First-principles data

DFT-PBEsol predicts that orthorhombic B2Ir2Tb [Fddd, #70] has an average volume per atom of 14 Å^3/atom.

PET-MAD-S 1.6 (machine-learned potential) gives rhombohedral F3Ir [R-3c, #167] an average volume per atom of 12 Å^3/atom. Experimentally, F3Ir (R-3c) has a volume of 12.13 Å³/atom (diffraction).